Simulation summary

scandium titanium oxide (Sc2TiO) in P6_3/mmc, hexagonal by r2SCAN meta-GGA => ρ_calc 3.980 g/cc, mean NN distance 2.450 Å, lattice constant a 3.129 Å, c-axis lattice parameter 15.13 Å, ⟨d⟩ from the Ti site to its 12 NNs 3.079 Å
K-Ba-Bi compound KBaBi in P-62m, hexagonal by r2SCAN meta-GGA => ρ_calc 4.979 g/cc, mean NN distance 3.586 Å, lattice constant a 9.159 Å, c-axis lattice parameter 5.309 Å, ⟨d⟩ from the Bi site to its 9 NNs 3.679 Å
Ti-Ni-Cu compound TiNiCu in Cmcm, orthorhombic by DFT (PBEsol) => ρ_calc 7.605 g/cc, mean NN distance 2.517 Å, lattice constant a 2.640 Å, cell length b 13.39 Å, c-axis lattice parameter 4.204 Å, ⟨d⟩ from the Ni site to its 12 NNs 2.566 Å
calcite-type gallium orthoborate in R-3c, rhombohedral by HSE06 hybrid DFT => ρ_calc 4.962 g/cc, mean NN distance 1.499 Å, lattice constant a 4.575 Å, c-axis lattice parameter 14.24 Å, ⟨d⟩ from the Ga site to its 6 NNs 1.996 Å; vs experiment: a = 4.566, c = 14.176 Å (100 K, diffraction)
Ca2RuTaO6 in C2/m by r2SCAN meta-GGA => ρ_calc 6.371 g/cc, mean NN distance 2.058 Å, lattice constant a 9.509 Å, cell length b 5.547 Å, c-axis lattice parameter 5.571 Å, angle between the a and c axes of the conventional cell 125.6 °
HgCu3S3Te in P3m1 by DFT (PBEsol) => ρ_calc 6.294 g/cc, mean NN distance 2.283 Å, lattice constant a 3.767 Å, c-axis lattice parameter 13.20 Å, ⟨d⟩ from the Cu site to its 4 NNs 2.339 Å
Ta-Pb compound Ta8Pb in I4/mmm, tetragonal by r2SCAN meta-GGA => ρ_calc 16.34 g/cc, mean NN distance 2.831 Å, lattice constant a 9.910 Å, c-axis lattice parameter 3.425 Å, ⟨d⟩ from the Pb site to its 14 NNs 3.135 Å
barium scandium oxide (BaSc4O7) in Pmmn, orthorhombic by r2SCAN meta-GGA => ρ_calc 3.883 g/cc, mean NN distance 2.065 Å, lattice constant a 3.943 Å, cell length b 14.64 Å, c-axis lattice parameter 6.361 Å, ⟨d⟩ from the Sc site to its 4 NNs 2.044 Å
S1 Se1 Zn2 in P3m1, trigonal by DFT (PBEsol) => ρ_calc 4.824 g/cc, mean NN distance 2.352 Å, lattice constant a 3.881 Å, c-axis lattice parameter 6.380 Å, ⟨d⟩ from the Zn site to its 4 NNs 2.383 Å
lead mercury selenide (PbHgSe2) in P4/mmm, tetragonal by r2SCAN meta-GGA => ρ_calc 8.842 g/cc, mean NN distance 2.974 Å, lattice constant a 4.226 Å, c-axis lattice parameter 5.948 Å, ⟨d⟩ from the Hg site to its 6 NNs 2.984 Å
Al4 Ga3 P6 Sb1 in R3m, rhombohedral by r2SCAN meta-GGA => ρ_calc 3.448 g/cc, mean NN distance 2.380 Å, lattice constant a 3.930 Å, c-axis lattice parameter 67.48 Å, ⟨d⟩ from the Sb site to its 4 NNs 2.551 Å
Nb-Mo compound NbMo in R-3m, rhombohedral by r2SCAN meta-GGA => ρ_calc 9.118 g/cc, mean NN distance 2.733 Å, lattice constant a 3.101 Å, c-axis lattice parameter 12.39 Å, minimum nearest-neighbour distance for Mo 2.733 Å